## Rb3Au3Sb2 (R-3m), electrons
HSE06+SOC results
(S²σ/τ)_max at T = 300 K subject to abs(S) ≥ 100 μV/K: 3.4 ×10¹⁰ W/(m K² s)
(S²σ/τ)_max at T = 600 K subject to abs(S) ≥ 100 μV/K: 31 ×10¹⁰ W/(m K² s)

## hexagonal O9 Sr4 Ta2 (P6_3/m, no. 176)
DFT (r2SCAN) results
calculated electronic band gap: 4.9 eV
observed: O9 Sr4 Ta2 (cubic): band gap = 4.81 eV (powder)

## HfSnF6 (Fm-3m)
DFT (r2SCAN) results
strongest IR peak position: 382 cm-1
highest infrared intensity among the vibrational modes: 3206 km/mol
total intensity of the IR-active modes: 4074 km/mol
highest polar LO phonon frequency: 553 cm-1

## orthorhombic copper(II) nitrate (Cu(NO3)2) (Pmn2_1, no. 31)
DFT (r2SCAN) results
atomic volume: 13 Å3/atom
observed: volume = 12.92 Å³/atom (diffraction)

## monoclinic ordered Cs0.4Li0.6I (C2/m, no. 12), p-type carriers
HSE06+SOC results
largest ratio of power factor to scattering time at 300 K: 4.3 ×10¹⁰ W/(m K² s)
largest ratio of power factor to scattering time at 600 K: 9.4 ×10¹⁰ W/(m K² s)
largest ratio of power factor to scattering time at 900 K: 13 ×10¹⁰ W/(m K² s)

## tetragonal Ag2 Cu2 S4 Ti1 (I-42m, no. 121)
r²SCAN+SOC results
a-axis electrical conductivity per relaxation time σ/τ of the undoped material at 900 K: 0.00030 ×10¹⁸ per Ω m s
σ_c/τ (undoped, 900 K): 0.00032 ×10¹⁸ per Ω m s

## Sr2CoSbO6 (C2/m)
r²SCAN+U and HSE06 results
highest polar LO phonon frequency: 778 cm-1

## BiMg2GaO6 (R3)
DFT (r2SCAN) results
remark: signs depend on the cell's orientation
bare electronic contribution to r13: -0.23 pm/V
bare electronic contribution to r11: -1.07 pm/V
bare electronic contribution to r22: 1.23 pm/V
bare electronic contribution to r33: -2.51 pm/V
bare electronic contribution to r51: -0.23 pm/V
bare electronic contribution to r41: 0.00 pm/V